Simulation summary

ε-InSe (space group #187), uniaxial [11-20] strain of +1%; HSE06+D3; computed band gap: 1.1 eV; vs experiment: unstrained InSe (P-6m2): band gap = 1.31 eV (4 K, near-band-edge photoluminescence peak)
TiPd5Zn (space group #123); HSE06; near-Fermi-level density of states (DOS, window half-width ≈ 0.2 eV): 0.352 states/eV per atom; polycrystalline shear modulus in the Voigt-Reuss-Hill approximation: 55.02 GPa; isotropic Young's modulus in the Voigt–Reuss–Hill (VRH) scheme: 146.8 GPa; elastic tensor component C11: 223.2 GPa; elastic tensor component C12: 100.5 GPa; elastic tensor component C13: 132.0 GPa
GeBi4Te7 (space group P-3m1), +1.5% shear strain between [1-100] and [0001]; BEEF-vdW; computed band gap: 0.7 eV; vs experiment: unstrained GeBi4Te7 (layered, alternating Bi2Te3 quintuple and GeBi2Te4 septuple layers, PbBi4Te7 type, P-3m1): band gap = 0.17 eV (single crystal, 23 K, ARPES)
RbLiMgO2 (space group C2/m); AM05 (remark: doubtful); reciprocal of the direction-averaged inverse hole effective mass: 3.206 mₑ
MoCo (space group #123); r2SCAN (remark: without LO-TO splitting); ω_max(Γ): 239 cm^-1
NiSnO3 (space group #161); rigid-ion Morse (force field) (remark: not the ground state); atomic volume: 11 Å^3/atom
PoTe3Se8 (space group #5); PET-MAD-S 1.6+D3(BJ) (machine-learned potential); polycrystalline shear modulus in the Voigt-Reuss-Hill approximation: 8.73 GPa; isotropic Young's modulus in the Voigt–Reuss–Hill (VRH) scheme: 22.58 GPa; highest zone-center phonon frequency of the computed cell: 210.7 cm^-1; excess enthalpy over a mechanical mixture of C2 TeSe2 and C2 PoSe2: 3.223 meV/atom; Poisson's ratio (Voigt–Reuss–Hill average): 0.293
SrCO3 (space group #160), uniaxial [0001] strain of +1.5%; PBEsol; E_strained − E_unstrained: 0.274 meV/atom; σ (uniaxial, tension positive): 0.644 GPa
LaGaOSe2 (space group #29); HSE06; E_form: -2.0 eV/atom
ordered Hf0.25Zr0.75O2 (space group #1); r2SCAN; D_calc: 6.841 g/cm^3; average nearest-neighbor distance ⟨dNN⟩: 2.084 Å; lattice constant a: 5.144 Å; b-axis lattice constant: 5.215 Å; c lattice constant: 5.321 Å; average distance from Hf to its 7 nearest neighbors: 2.148 Å
NbTi3 (space group #139); PBEsol+DMFT; largest persistent d-electron local moment in the paramagnet: 0.264 μ_B; largest instantaneous d-shell magnetic moment: 1.780 μ_B; quasiparticle mass renormalisation: 1.238
SbTeCl (space group C2/m), on the lattice of SbSeCl; HSE03; computed direct band gap: 1.213 eV
In2Ge2O7 (space group #14); AM05 (remark: doubtful: it includes the strain energy of another functional's geometry); E_form: -1.6 eV/atom
Mg3InN (space group #221); WC; near-Fermi-level density of states (DOS, window half-width ≈ 0.2 eV): 0.299 states/eV per atom
Mo4CoP (space group #97); HSE06; atomic volume: 14 Å^3/atom
V2MoS5Te (space group #156); r²SCAN+rVV10; atomic volume: 19 Å^3/atom
LaPbO2Br (space group #107); PBEsol; elastic tensor component C13: 17.08 GPa; elastic tensor component C33: 27.46 GPa; elastic tensor component C44: 14.98 GPa; Poisson's ratio (Voigt–Reuss–Hill average): 0.238; speed of sound (longitudinal, polycrystalline): 2.994 km/s; isotropic aggregate VS: 1.756 km/s
LiMgH3 (space group #161), applied [11-20]–[1-100] shear of +0.75%; r2SCAN; average nearest-neighbor distance ⟨dNN⟩: 1.917 Å; minimum first-shell distance around Li: 1.923 Å; maximum first-shell Li–neighbour separation r_max: 2.078 Å
TiSi3O8 (space group Cmmm); r²SCAN-L; atomic volume: 8 Å^3/atom
RbNaLi2Te2 (space group #99); PBEsol; K0: 18 GPa
α-AgGaO2 (space group R-3m), -3% biaxial strain in the (0001) plane; r2SCAN; E_strained − E_unstrained: 24.20 meV/atom; mean in-plane stress σ∥ (positive = tensile): -11.16 GPa
Na2AlGaS4 (space group I-4); r2SCAN; total (electronic + ionic) dielectric constant: 8
ZrTa3Ge2 (space group #42); r2SCAN; near-Fermi-level density of states (DOS, window half-width ≈ 0.2 eV): 0.527 states/eV per atom; direction-averaged ωp: 3.621 eV; orientationally averaged ρλ figure of merit: 16.52 10⁻¹⁶ Ω m²
V3Mo2 (space group #139), at the lattice parameters of Ti3Mo2; HSE06; computed band gap: 0.0 eV